Calculated properties

## CuVO₃ (Im-3, #204), (001) plane strained biaxially by -3%
r²SCAN results
atomic volume: 9.0 Å³/atom

## CaTiP2O8 (C2/m)
r²SCAN results
atomic volume: 12.2 Å³/atom

## HgCdSTe (R3m, #160), (0001) plane strained biaxially by +2%
r²SCAN results
theoretical bandgap energy: 0.00 eV

## strontium pyrotantalate (Cmc2₁, #36), -1.5% strain applied along the [010] axis
r²SCAN results
elastic strain energy: 1.405 meV per atom
uniaxial normal stress (compression negative): -1.798 GPa

## In₂BiSb (P2₁/m, #11), (100) plane strained biaxially by -0.75%
MS-PBEl results
remark: doubtful
near-Fermi-level density of states (DOS, window half-width ≈ 0.2 eV): 0.268 states/eV per atom

## C₅H₅ClIN (P2₁/m, #11), -2.25% strain applied along the [001] axis
rVV10 results
atomic volume: 13.8 Å³/atom
expt.: unstrained C5H5ClIN (P21/m): volume = 14.63 Å³/atom (295 K, diffraction)

## Cu₇Cd (Fm-3m, #225), 10 GPa
PET-MAD-S 1.6 (machine-learned potential) results
atomic volume: 11.7 Å³/atom

## TaW₂Pt (Fm-3m, #225)
GGA-PBEsol results
lowest zone-center optical phonon frequency (negative if imaginary): 71.20 cm-1

## MnCo3 (R-3m)
r²SCAN results
near-Fermi-level density of states (DOS, window half-width ≈ 0.4 eV): 0.890 states/eV per atom
spin polarization near EF: -65.87 %
maximum local spin moment: 3.521 Bohr magnetons
expt.: Co0.75Mn0.25 (alloy, Fm-3m): ordered moment = 0.6 μB (for Co, average moment)

## CdGa2SiO6 (R3)
TPSS results
remark: doubtful: it includes the strain energy of another functional's geometry
formation enthalpy: -1.88 eV atom⁻¹

## Cu2In2SSe3 (P1)
HSE results
theoretical bandgap energy: 0.87 eV
expt.: CuInSe1.5S0.5 (alloy, I-42d): band gap = 1.1 eV (film, 295 K, optical transmission)

## SrMg₄Ge₃ (P4/mmm, #123)
LAK results
near-Fermi-level density of states (DOS, window half-width ≈ 0.2 eV): 0.083 states/eV per atom